Task: estimate the r²SCAN result for ZnPtIrCa2 [Imm2, No. 44].
Answer: theoretical energy gap 0.00 eV

Task: estimate the r²SCAN result for PdNiHf [Amm2, No. 38].
Answer: theoretical energy gap 0.00 eV

Q: What does r²SCAN give for HfLaBa2O6 [C2/m, No. 12]?
A: The theoretical energy gap is 0.00 eV.

Q: What does r²SCAN give for CuYPbSe2S [Cmcm, No. 63]?
A: The theoretical energy gap is 1.80 eV.

Q: What does HSE06 give for AsTeSe2 [P1]?
A: The theoretical energy gap is 1.39 eV.

Task: estimate the r²SCAN result for Al4GaPd3Ca2 [P-4m2, No. 115].
Answer: theoretical energy gap 0.00 eV

Task: estimate the HSE06 result for Sr2O2H2IBr [Cm, No. 8].
Answer: theoretical energy gap 5.11 eV

Task: estimate the HSE06 result for Pd2Sr2Ge [Fdd2, No. 43].
Answer: theoretical energy gap 0.00 eV

Task: estimate the HSE06 result for Nb3Ta2O12 [Pbcn, No. 60].
Answer: theoretical energy gap 0.00 eV

Q: What does HSE06 give for ReBaLi3N3 [R-3, No. 148]?
A: The theoretical energy gap is 1.46 eV.

Q: What does r²SCAN give for Sr6Si2Bi [Immm, No. 71]?
A: The theoretical energy gap is 0.00 eV.

Task: estimate the r²SCAN result for Al4Rh3Ru [Pmmm, No. 47].
Answer: theoretical energy gap 0.00 eV

Task: estimate the r2SCAN+rVV10 result for C13H15N3O2S [P-1, No. 2].
Answer: theoretical energy gap 4.41 eV

Q: What does HSE06 give for RbCu4Br7 [Pmn21]?
A: The theoretical energy gap is 0.08 eV.

Q: What does HSE06 give for Nb2Se3 [C2/m, No. 12]?
A: The theoretical energy gap is 0.00 eV.
As measured, Nb2Se3 (P21/m) has a band gap of 0 eV (a metal, no gap).

Q: What does HSE06 give for UAc2Tl3Te6 [C2/m, No. 12]?
A: The theoretical energy gap is 1.60 eV.

Task: estimate the HSE06 result for V3SnO8 [Cm, No. 8].
Answer: theoretical energy gap 1.34 eV

Q: What does r²SCAN give for Fe2V4N [Fd-3m, No. 227]?
A: The theoretical energy gap is 0.00 eV.

Q: What does r²SCAN give for Pt2AgF11 [I4/mcm, No. 140]?
A: The theoretical energy gap is 0.00 eV.

Q: What does HSE06 give for Ag2MnBr5 [Cm]?
A: The theoretical energy gap is 0.00 eV.

Task: estimate the r²SCAN result for Rh2MnNa2Se6 [C2/m, No. 12].
Answer: theoretical energy gap 0.59 eV

Q: What does HSE06 give for V4CeCa3O12 [Pm, No. 6]?
A: The theoretical energy gap is 0.00 eV.

Q: What does r²SCAN give for AgGdSeS [P2_1, No. 4]?
A: The theoretical energy gap is 1.45 eV.

Task: estimate the r²SCAN result for Ru5Zr4Ca [P4/mmm, No. 123].
Answer: theoretical energy gap 0.00 eV